DFT results

crystal & space group & case & theory & remark & result & observed \\
\hline
alpha-beryllium monoxide & - & +2% axial strain in the [1$\bar{1}$00] direction & r2SCAN & without LO-TO splitting & ω$_{max}$(Γ) 888 1/cm & unstrained BeO (bromellite, P63mc): highest zone-centre phonon 1097 cm⁻¹ (Raman) \\
CuAuAgIn & P42/mmc & on the lattice of PdAuAgIn & r2SCAN & - & bulk resistivity at room temperature 9 μΩ·cm & - \\
bismuth oxyselenide & I4/mmm & shear strain of +3.6% between the [100] and [001] directions & PET-OMat-S (machine-learned potential) & - & mean κ$_{lat}$ (T = 300 K) 1.616 W/(m K); κ$_{ph}$(300 K) perpendicular to the c axis 1.985 W/(m K); lattice thermal conductivity κ$_{L}$ along c at room temperature 0.877 W/(m K); direction-averaged lattice contribution to the thermal conductivity at room temperature with every element isotopically pure 1.621 W/(m K) & unstrained Bi2O2Se (I4/mmm): thermal conductivity 1 W/(m K) (polycrystal, 295 K, measured total); unstrained Bi2O2Se (I4/mmm): thermal conductivity 1.74 W/(m K) (single crystal, in the basal plane, 300 K, frequency-domain thermoreflectance), thermal conductivity 0.92 W/(m K) (single crystal, along c, 300 K, frequency-domain thermoreflectance) \\
K2MgH3F & Immm & at 6 GPa & r2SCAN & - & a-axis lattice constant 3.761 Å; lattice parameter b 3.926 Å; length of lattice vector c 12.67 Å; density 2.210 g/cm3; average nearest-neighbour interatomic distance 2.095 Å; shortest F–neighbor distance in the first coordination shell 1.963 Å & - \\